Simulation summary

Pb3ZnS4 (lead zinc sulfide) in No. 38; HSE06 hybrid DFT; calculated Eg: 1.2 eV
ordered ZnS0.25Te0.75 in No. 25; DFT (PBEsol); cell volume per atom: 26 Å³ per atom
Y2Tl2SSe3 in No. 156; PET-OMAD-S (machine-learned potential); shear modulus (VRH average): 22.51 GPa; aggregate Young's modulus Y (VRH): 57.66 GPa; C11: 72.77 GPa; C12: 27.88 GPa; C13: 29.25 GPa; C33: 76.56 GPa
tetragonal WO3 in No. 129, -2.4% biaxial strain in the (100) plane; r2SCAN meta-GGA; cell volume per atom: 14 Å³ per atom [experiment: unstrained WO3 (P4/nmm): volume = 13.83 Å³/atom (diffraction)]
CaNi2Cd in R-3m, on the lattice of BaNi2Cd; DFT (PBEsol); lowest optical-branch frequency at the BZ center (negative for an imaginary mode): 63.90 cm-1
Zr4CB3 in P2/m; MACE-MPA-0 (machine-learned potential); cell volume per atom: 14 Å³ per atom
YNbN2 (yttrium niobium nitride) in No. 194; HSE06 hybrid DFT; cell volume per atom: 12 Å³ per atom
Hf3Pd3Cu2AuIn3 in No. 44; HSE06 hybrid DFT; N(E) within ~0.4 eV of EF: 0.315 states/eV per atom; excess enthalpy over a mechanical mixture of F-43m HfPdCuIn and F-43m HfPdAuIn: 7.529 meV atom⁻¹
intermetallic TaCuAl2 in No. 123; r2SCAN meta-GGA (remark: without LO-TO splitting); highest phonon wavenumber at q = 0 (without LO–TO splitting): 377 cm-1
K2Na2ZrSe4 (potassium sodium zirconium selenide) in No. 12; DFT (PBEsol); polycrystalline transverse sound velocity: 1.707 km s⁻¹; Debye temperature from elastic constants: 185.1 K
intermetallic CoGaAl2 in No. 63; SevenNet-l3i5 (machine-learned potential); compression modulus: 98 GPa
Al2GeTe in No. 122, +1.5% shear strain between [100] and [001]; DFT (PBEsol) (remark: doubtful); ε∞ (isotropic average): 11.87; mean long-wavelength refractive index: 3.446
CuAgZnSiSe4 in I-4; TASK; directionally averaged hole effective mass (harmonic mean): 0.460 m₀
Al2P in P-3m1; HSE06 hybrid DFT; cell volume per atom: 17 Å³ per atom
Li3TaO4 (lithium tantalum oxide) in No. 12, -2% biaxial strain in the (001) plane; mBJ; calculated Eg: 3.7 eV [experiment: unstrained Li3TaO4 (alloy, Fm-3m): band gap = 4.65 eV]
ordered Si0.5Ge0.25Sn0.25 in No. 156; HSE06 hybrid DFT (remark: without LO-TO splitting); highest phonon wavenumber at q = 0 (without LO–TO splitting): 463 cm-1
CuZn2AlS4 (copper zinc aluminum sulfide) in No. 82; r2SCAN meta-GGA (remark: without LO-TO splitting); highest phonon wavenumber at q = 0 (without LO–TO splitting): 442 cm-1
Zr4Nb4SnGe3 (zirconium niobium tin germanide) in No. 38; r2SCAN meta-GGA (remark: doubtful: the cell and its end members may not have kept one structure); excess enthalpy over a mechanical mixture of I4/mmm ZrNbSn and I4/mmm ZrNbGe: 23.11 meV atom⁻¹
AgZnSO4F in No. 15; r2SCAN meta-GGA; cell volume per atom: 12 Å³ per atom
La2AgSi3 in P-6m2; r2SCAN meta-GGA; N(E) within ~0.2 eV of EF: 0.530 states/eV per atom; Drude ħω_p (rms average over x, y and z): 3.806 eV; Drude plasma frequency for light polarized in the basal plane: 4.496 eV; unscreened plasma frequency along c: 1.742 eV; ρ × λ (directional average): 18.05 10⁻¹⁶ Ω m²; in-plane ρλ product: 13.45 10⁻¹⁶ Ω m²
RaP2O6 in No. 162; r2SCAN+D3(BJ); cell volume per atom: 12 Å³ per atom
Li2LaAlO4 in I-42m; GAM; lowest optical-branch frequency at the BZ center (negative for an imaginary mode): 140.0 cm-1; ε∞ (isotropic average): 3.720; mean long-wavelength refractive index: 1.929; Δn (ne − no): 0.022
akimotoite (MgSiO3) in No. 148, +1.5% uniaxial strain along [1-100], other dimensions held; DFT (PBEsol); calculated lowest direct band-gap energy E_dir: 5.886 eV [experiment: unstrained MgSiO3 (enstatite, Pbca): band gap = 8.8 eV (300 K, normal-incidence specular reflectance)]
WIr2Ni in I4/mmm; SevenNet-0 (machine-learned potential); shear modulus (VRH average): 74.80 GPa; aggregate Young's modulus Y (VRH): 206.4 GPa; C11: 348.5 GPa; C12: 272.1 GPa; C13: 257.6 GPa; C33: 313.9 GPa